Computed values

| Compound | Symmetry | Case | Functional | Remark | Volume [Å³/atom] | measured |
|---|---|---|---|---|---|---|
| CdGa2SiO6 | P-6m2 | - | DFT-PBEsol | - | 11.6 | - |
| Ga4AlAs5 | #119 | - | PET-MAD-S 1.6 (machine-learned potential) | - | 22.8 | - |
| tetragonal calcium tungsten oxide | - | - | DFT (LDA) | - | 12.2 | volume = 13.03 Å³/atom (diffraction) |
| W3ReS2Se6 | #156 | - | PBE+D3(BJ) | - | 19.0 | - |
| TaSi3C4 | #156 | ε_[11-20] = -3%, uniaxial | DFT-PBE | - | 11.2 | - |
| Sc2GaAlN4 | R3m | at 6 GPa | DFT (LDA) | - | 9.6 | - |
| Ga4TeSe3 | #10 | (001) plane strained biaxially by +1.5% | PBE+D3(BJ) | - | 26.5 | - |
| Hf2Ti3SiCN3 | #44 | external pressure of 6 GPa | PET-OMAD-S (machine-learned potential) | - | 12.0 | - |
| AgYO2 | #194 | - | DFT-PBEsol | - | 16.1 | - |
| Tl5Bi3 | I4/mcm | +0.75% uniaxial strain along [100] | DFT (LDA) | - | 29.2 | - |
| In3Al2BN6 | #157 | ε_[0001] = -0.5%, uniaxial | PET-MAD-S 1.6 (machine-learned potential) | - | 12.0 | - |
| NiAs-type chromium antimonide | - | external pressure of 10 GPa | DFT-r2SCAN | doubtful | 19.0 | CrSb (P63/mmc) at ambient pressure: volume = 19.88 Å³/atom (diffraction) |
| InAlSbAs | Pmm2 | - | DFT-PBE | - | 29.7 | - |
| CaCu5-type LaCo5 | - | ε_[1-100] = -0.5%, uniaxial | DFT-PBEsol | - | 13.9 | unstrained LaCo5 (P6/mmm): volume = 14.96 Å³/atom (diffraction) |
| omega-phase titanium | - | (11-20) plane strained biaxially by +1.6% | DFT-r2SCAN | - | 17.4 | unstrained Ti (P63/mmc): volume = 17.64 Å³/atom (diffraction) |
| TaV | #65 | - | DFT-PBEsol | - | 15.5 | - |
| SbFeO3 | #161 | - | DFT-PBEsol | - | 12.3 | - |
| Si2GeSn | #8 | (001) plane strained biaxially by +1% | DFT-PBE | - | 25.6 | - |
| AuGaSTe | R3m | - | DFT-PBE | - | 27.0 | - |
| NbSiC2 | P3m1 | +1.6% biaxial strain in the (0001) plane | DFT-PBE | - | 12.7 | - |
| Hf3TiO8 | I-42m | +1.2% uniaxial strain along [110] | DFT-PBE | - | 11.1 | - |
| alpha-cristobalite germania | - | (001) plane strained biaxially by -1.2% | PET-OMat-S (machine-learned potential) | - | 15.4 | unstrained GeO2 (P42/mnm): volume = 9.22 Å³/atom (diffraction) |
| aluminum diboride | #191 | - | PET-OMAD-S (machine-learned potential) | - | 8.5 | - |
| SnMgO2 | #74 | (001) plane strained biaxially by +1% | vdW-DF-C09 | - | 16.5 | - |
| lead metastannate | #99 | - | rev-vdW-DF2 | - | 14.0 | PbSnO3 (Fd-3m): volume = 15.39 Å³/atom (diffraction) |
| TiWO5 | #107 | external pressure of 6 GPa | DFT-PBE | - | 17.0 | - |
| SrAl2ZrO6 | #123 | - | SCAN | - | 10.0 | - |
| HfZrTi2Si8 | #8 | - | DFT-PBE | - | 15.5 | - |
| In5GaPAs5 | P3m1 | +0.75% biaxial strain in the (0001) plane | DFT-PBEsol | - | 27.1 | - |
| Fe2CoNi | #123 | (001) plane strained biaxially by +1% | PET-OMat-S (machine-learned potential) | - | 10.5 | - |
| fcc rhodium metal | - | - | DFT-PBE | - | 14.2 | volume = 13.75 Å³/atom (diffraction) |
| willemite-II Si3N4 | I-43d | - | SevenNet-0 (machine-learned potential) | - | 9.7 | Si3N4 (P63/m): volume = 10.40 Å³/atom (295 K, diffraction) |